Calculated properties

Rh2AlGa (P21); TM (remark: doubtful: it includes the strain energy of another functional's geometry); energy of mixing from RhAl and RhGa in the P213 structure 0.551 meV/atom
ordered Rb0.5K2.5P (P3m1); PBEsol; lowest optical phonon at the zone centre (negative if imaginary) 51.07 cm⁻¹
Ag7Cu3 (Amm2); BEEF-vdW (remark: doubtful: it includes the strain energy of another functional's geometry); formation energy 0.08 eV per atom
MgZrNi2 (P4/mmm); r2SCAN; volume 15.0 Å³ per atom
Pd5Au6 (C2/m), Cu at the Pd position (next to 6 Au and 6 Pd), 1-in-15 replacement; PBEsol; substitution energy -0.12 eV
Ti6RhCu (Fmmm), Ni substituting for Cu, 1 in 4; optB88-vdW (remark: doubtful: it includes the strain energy of another functional's geometry); substitution energy -0.57 eV
Au2InSn(11-20) surface (R3m), 4.0 Å thin film; HISS; work function 4.43 eV
UPt3 (P63/mmc); PBEsol; volume 17.3 Å³ per atom [observed: volume 17.62 Å³/atom (diffraction)]